## BaAlBO3F2 [P63/m], at 8 GPa
HSE results
theoretical band gap: 8.99 eV
measured: BaAlBO3F2 (P-62c) at ambient pressure: optical gap 7.52 eV (UV absorption edge)

## Sr4Ru2CoNiSi4 [Fmm2]
r2SCAN+rVV10 results
V/N: 23.7 Å^3/atom

## Cd<sub>2</sub>MgSSe<sub>2</sub> [P3m1]
PET-OMat-S (machine-learned potential) results
V/N: 21.8 Å^3/atom

## Al<sub>3</sub>Ni<sub>2</sub> [I4/mmm]
GGA-PBEsol results
bulk modulus B: 150 GPa

## BiIn<sub>2</sub>Ca [P4/mmm]
HSE results
theoretical band gap: 0.00 eV

## Ir<sub>3</sub>Si<sub>4</sub> [R-3m]
GGA-PBEsol results
D(E) averaged from about 0.2 eV below to about 0.2 eV above E<sub>F</sub>: 0.283 states/eV per atom

## orthorhombic CaZrO3 [Pnma], -1.6% uniaxial strain along [010]
HSE results
theoretical smallest direct gap: 5.551 eV
median optical transition energy E<sub>med</sub>: 10.04 eV

## ordered NiZr<sub>0.5</sub>Ti<sub>0.5</sub> [C2/m], pressurized to 5 GPa
r²SCAN results
V/N: 14.6 Å^3/atom

## MgHgPb2P4 [I-4], on the lattice of MgHgSn2P4
r²SCAN results
bulk modulus B: 73 GPa

## Al<sub>4</sub>CdSb<sub>4</sub>O [R3m]
HSE results
V/N: 26.8 Å^3/atom

## Zn<sub>4</sub>NiPtScLa [Amm2]
PET-OMat-S (machine-learned potential) results
ΔE<sub>f</sub>: -0.51 eV/atom

## ordered MgSe<sub>0.75</sub>S<sub>0.25</sub> [P-43m]
GAM results
polycrystalline shear modulus in the Voigt-Reuss-Hill approximation: 19.59 GPa
polycrystalline Young's modulus (Hill): 51.26 GPa
elastic stiffness constant C<sub>11</sub>: 59.91 GPa
elastic stiffness constant C<sub>12</sub>: 36.78 GPa
elastic stiffness constant C<sub>44</sub>: 27.89 GPa

## SnHg<sub>3</sub>S<sub>4</sub> [Pm-3m]
LDA results
theoretical band gap: 0.00 eV

## Au (gold) [Fm-3m]
rSCAN results
D(E) averaged from about 0.2 eV below to about 0.2 eV above E<sub>F</sub>: 0.271 states/eV per atom
mean Fermi velocity ⟨v<sub>F</sub>⟩: 14.30 10⁵ m/s

## Ag<sub>2</sub>LaNaCl<sub>6</sub> [R3], pressurized to 6 GPa
PET-MAD-S 1.6 (machine-learned potential) results
remark: doubtful: it relaxed to a cell whose proportions differ from the given one's by over 8%
V/N: 22.8 Å^3/atom

## Sr2CaSn3O9 [Pm]
rigid-ion Morse (force field) results
lowest optical phonon frequency at Γ (imaginary shown as negative): 49.60 cm^-1

## InMn<sub>2</sub>Ta [P4/mmm], AFM, alternating (001) planes
r²SCAN results
D(E) averaged from about 0.4 eV below to about 0.4 eV above E<sub>F</sub>: 0.755 states/eV per atom
spin polarisation in the vicinity of the Fermi level: 12.51 %
largest atomic spin magnetic moment: 3.505 Bohr magnetons
total energy relative to the ferromagnetically initialized calculation: 210.9 meV per Mn atom

## Y3MnAl3Pb2 [P-62m, No. 189]
LDA results
remark: doubtful: it includes the strain energy of another functional's geometry
ΔE<sub>f</sub>: -0.41 eV/atom

## SnZrPb<sub>2</sub>O<sub>6</sub> [Pm], -0.75% (001) biaxial strain
GGA-PBEsol results
V/N: 14.0 Å^3/atom

## W<sub>7</sub>Ta [C2/m], [100] axis strained uniaxially by -0.8%
HSE results
V/N: 16.0 Å^3/atom

## SrAu<sub>2</sub>F<sub>12</sub> (strontium hexafluoroaurate) [P-4m2]
PET-MAD-S 1.6+D3(BJ) (machine-learned potential) results
ΔE<sub>f</sub>: -1.68 eV/atom

## BaPAs [P2<sub>1</sub>/m]
r²SCAN results
ΔE<sub>f</sub>: -0.89 eV/atom

## TiIn<sub>2</sub>FCl<sub>4</sub> [P4/mmm]
PBEsol+DMFT results
theoretical band gap: 1.17 eV

## BaAu2 [P6/mmm]
LAK results
D(E) averaged from about 0.2 eV below to about 0.2 eV above E<sub>F</sub>: 0.279 states/eV per atom
mean Fermi velocity ⟨v<sub>F</sub>⟩: 6.877 10⁵ m/s